Formula, Space group, System, Method, Electron affinity (EA) [eV], expt.
HfZrSnSe₆, -, atomically thin sheet, optB88-vdW, 5.5, -
Al3InN4, Cm, "(010) surface, 6.4 Å film", r2SCAN meta-GGA, 3.6, -
MgSnO₃, -, "thin (0001)-oriented layer, t ≈ 10 Å, outermost Mg atoms replaced with Cd", GGA-PBE, 3.7, -
2H-SiC, P63mc, "(10-10) surface, 5.3 Å film, hydrogen-capped", GGA-PBEsol, 1.7, -
InGaAlSb₃(11-20) surface, P3m1, 4.4 Å thick film, HSE06 hybrid DFT, 3.5, -
Al₂PAs(1 1 0) surface, Pmn2₁, 13.6 Å thick film, PW91, 3.9, -
Li2ScBiS4, C2/m, "(010) surface, 9.5 Å film", HSEsol, 3.8, -
PbTe(1 1 0) surface, Fm-3m, 13.5 Å thick film, DFT-LDA, 4.3, PbTe (Fm-3m): electron affinity = 4.6 eV
In₃Se₂S, Cm, "atomically thin sheet, 1-layer-thick film", vdW-DF2, 4.5, -
Ga₃PAs₂(0 1 0) surface, Imm2, 5.9 Å thick film, GGA-PBEsol, 4.9, -
WS2, P63/mmc, "sheet, 3 layers", rSCAN, 4.1, "WS2 (R3m): electron affinity = 3.62 eV (film, 1 layer, inverse photoemission with UPS)"
alpha-cristobalite SiO2, P41212, "(110) surface, 10.5 Å film", DFT-LDA, 4.0, SiO2 (amorphous): electron affinity = 0.9 eV (298 K)